Calculated properties

With HSE06, we obtain for magnesium indium telluride [#82] a calculated band gap of 2.0 eV.

With r2SCAN+D4, we obtain for the (010) surface of Li2SiSe3 [Cmc21] a surface energy of 0.4 J/m².

Calculations on Ga2GeTe [#122] (pair: Ge Te) with PET-MAD scaled to r2SCAN+rVV10, in a cluster expansion on structures that the potential relaxed and DFT didn't yield a disordering temperature by a learned potential's cluster expansion, scaled to DFT of 1060 K, a temperature of full disorder by a learned potential's cluster expansion, scaled to DFT of 1080 K, a share of antisites at 1000 K by a learned potential's cluster expansion, scaled to DFT of 4.2 % and an ordering energy by a learned potential's cluster expansion, scaled to DFT of 67 meV per atom.

With r2SCAN+U, we obtain for ytterbium manganite [#62] a density of 8.37 g/cm³, an energy above competing phases of 25 meV/atom and a states at Fermi level of 0.65 per eV per atom.

Calculations on AgGeSiP3 [Cm] with r2SCAN+rVV10 yield a magnetic moment of 0.0 μB per atom.

Calculations on the (11-20) surface of Sr3(BO3)P [P63/mmc] with r²SCAN yield an ionization energy of 3.3 eV.

Calculations on Co7Al3 [#12] with r²SCAN yield a shear modulus of 108 GPa and a Young's modulus of 271 GPa.

Calculations on MgZr2Cu [#99] with r²SCAN yield a density of 5.63 g/cm³, an energy above competing phases of 33 meV/atom, a cohesive energy of 4.32 eV/atom and a states at Fermi level of 0.48 per eV per atom.

With r²SCAN, we obtain for the Ba2HfS4(100) surface [#139] a surface energy of 0.6 J/m².

With HSE06, we obtain for chalcopyrite InGaP2 [I-42d] a volume of 23 Å³ per atom.

Calculations on tetragonal strontium molybdate with HSE06 yield a calculated least direct gap of 5.22 eV.

Calculations on Li2SrSiTe4 [#121] with Boltzmann equation in r2SCAN yield a share of the lattice thermal conductivity that is tunnelling between modes at 300 K by the Boltzmann equation in r2SCAN of 6.46 %, a ratio of the best direction's lattice thermal conductivity to the worst's at 300 K by the Boltzmann equation in r2SCAN of 1.32, a lattice thermal conductivity in its worst direction at 300 K by the Boltzmann equation in r2SCAN of 1.09 W/(m K), a mean width of the phonons, as a share of their frequency, at 300 K by the Boltzmann equation in r2SCAN of 2.71 % and a mean lattice thermal conductivity in r2SCAN at 300 K of 1.32 W/(m K).

Calculations on Ba5OS4 [#79] with the Bethe-Salpeter equation for an X-ray absorption spectrum (on r2SCAN's bands) yield a cross-section at the first peak of the S K edge by the Bethe-Salpeter equation of 0.19 Mb.

With PBEsol, we obtain for Pt7Sb [#225] a logarithmic mean energy of the phonons that couple of 8.4 meV, a London penetration depth without defects of 64 nm, a coherence length without defects of 299 nm, a spread of the superconducting gap over the Fermi surface of 84 % and a product of λ and the phonons' mean square energy of 59 meV².

Calculations on Mg2GaSbO6 [#146] with Boltzmann equation in r2SCAN yield a share of the lattice thermal conductivity that is tunnelling between modes at 300 K by the Boltzmann equation in r2SCAN of 2.28 %, a ratio of the best direction's lattice thermal conductivity to the worst's at 300 K by the Boltzmann equation in r2SCAN of 1.15, a lattice thermal conductivity in its worst direction at 300 K by the Boltzmann equation in r2SCAN of 11.88 W/(m K), a mean width of the phonons, as a share of their frequency, at 300 K by the Boltzmann equation in r2SCAN of 1.22 %, a mean lattice thermal conductivity at 300 K by the Boltzmann equation in r2SCAN of 12.46 W/(m K) and a mean lattice thermal conductivity in r2SCAN at 300 K in grains of 20 nm of 3.82 W/(m K).

Calculations on SrZn2As2 [P-3m1] with Boltzmann equation in the hybrid HSE06 yield a ratio of the best direction's lattice thermal conductivity to the worst's at 300 K by the Boltzmann equation in HSE06 of 1.54, a lattice thermal conductivity in its worst direction at 300 K by the Boltzmann equation in HSE06 of 3.32 W/(m K), a mean width of the phonons, as a share of their frequency, at 300 K by the Boltzmann equation in HSE06 of 2.01 %, a mean lattice thermal conductivity at 300 K by the Boltzmann equation in HSE06 of 4.50 W/(m K) and a mean lattice thermal conductivity in HSE06 at 300 K in grains of 20 nm of 1.92 W/(m K).

Calculations on cubic SrVO3 with r2SCAN, with independent particles yield a film's extinction coefficient k at 365 nm of 0.97 and a film's refractive index n at 365 nm of 2.44.

Calculations on the sodium yttrium oxide(001) surface [#15] with r²SCAN yield a surface energy of 0.8 J/m².

With an independent-particle absorption spectrum (r2SCAN+rVV10, shifted to HSE06's gap), we obtain for MnIn2F6 [#2] a limiting solar efficiency of a film 30 nm thick of 0.022 %, a calculated height of the onset of absorption above the band gap of 0.27 eV, a birefringence at 589 nm of 0.178 and a refractive index at 589 nm of 1.76.

Calculations on beta-magnesium molybdate [#12] with r2SCAN0 yield a calculated band gap of 6.5 eV. Experiment gives it an optical gap of 4.97 eV (the energy at which the edge's Urbach tails converge, from 100 to 500 K, by optical absorption, on a single crystal).

Calculations on SbAsSe3 [Pnma] with G0W0 from r2SCAN yield an electrons' onset of fast impact ionisation by G0W0 of 3.93 eV, a calculated band gap by G0W0, as the ionisation rates use it of 0.96 eV, a holes' onset of fast impact ionisation by G0W0 of 3.3 eV and a lifetime of electrons 15 eV above the conduction bottom by G0W0 of 0.49 fs.

With r2SCAN+rVV10, we obtain for BaMgF4 [Cmc21] (remark: without LO-TO splitting) a highest zone-center phonon of 537 cm⁻¹.

Calculations on neodymium oxycarbonate [#63] with r2SCAN+rVV10 yield a formation energy of -3.0 eV per atom.

Calculations on zirconium digermanide [#63] with r²SCAN yield a density of 7.17 g/cm³, an energy above competing phases of -45 meV/atom, a cohesive energy of 5.10 eV/atom and a states at Fermi level of 0.26 per eV per atom.

With r2SCAN+rVV10, we obtain for Ho5Tl4 [#193] (remark: 4f levels left out) a calculated band gap of 0.0 eV.

Calculations on the KSrCu2Te4(112) surface [#107] with r2SCAN+rVV10 yield a surface energy of 0.5 J/m².

With TASK, we obtain for potassium ditungstate [#14] a calculated excess of the least direct gap over the band gap in TASK of 0.58 eV.

With r2SCAN+rVV10, we obtain for the TlSeS(20-1) surface [#5] a surface energy of 0.1 J/m².

Calculations on defect chalcopyrite zinc thiogallate (temperature: 300, grain: 20, mass of: S, mass: 67.0) with Boltzmann equation in the hybrid HSE06, with S's mass set to 67 yield a mean lattice thermal conductivity at 300 K by the Boltzmann equation in HSE06, with one element's mass changed of 11.83 W/(m K), a lattice thermal conductivity in its best direction at 300 K by the Boltzmann equation in HSE06, with one element's mass changed of 14.78 W/(m K), a lattice thermal conductivity in its worst direction at 300 K by the Boltzmann equation in HSE06, with one element's mass changed of 10.35 W/(m K), a ratio of the best direction's lattice thermal conductivity to the worst's at 300 K by the Boltzmann equation in HSE06, with one element's mass changed of 1.43, a mean lattice thermal conductivity with one isotope of each element at 300 K by the Boltzmann equation in HSE06, with one element's mass changed of 12.07 W/(m K) and a mean width of the phonons, as a share of their frequency, at 300 K by the Boltzmann equation in HSE06, with one element's mass changed of 0.70 %.

With r²SCAN, we obtain for Pd5TlSb [#123] a density of 11.55 g/cm³, an energy above competing phases of -8 meV/atom, a cohesive energy of 3.96 eV/atom and a states at Fermi level of 0.17 per eV per atom.

Calculations on Hf5Ga2C3 [#166] with r²SCAN yield a formation energy of -0.9 eV per atom.

With a learned potential, harmonic, on a structure that the potential relaxed and DFT didn't, we obtain for MnCoGa [#107] a lowest optical phonon at Γ (negative if imaginary) by a learned potential of 197 cm⁻¹, a highest phonon at Γ without the LO shift by a learned potential of 264 cm⁻¹, a lowest phonon among the waves that double the cell (negative if imaginary) by a learned potential of 94 cm⁻¹, a most imaginary phonon (negative, or 0 if there is none) by a learned potential of 0 cm⁻¹, a top of the phonon spectrum by a learned potential of 282 cm⁻¹ and a mean phonon frequency by a learned potential of 183 cm⁻¹.